In experiments on In0.25Ga0.75N (alloy, P63mc), the band gap is 2.55 eV (film, 105 nm, 295 K, optical transmission). Within HSE06@PBE, ordered In0.25Ga0.75N [Amm2] ((010) biaxial strain, ε = -1.5%) is found to have a computed E_gap of 1.8 eV.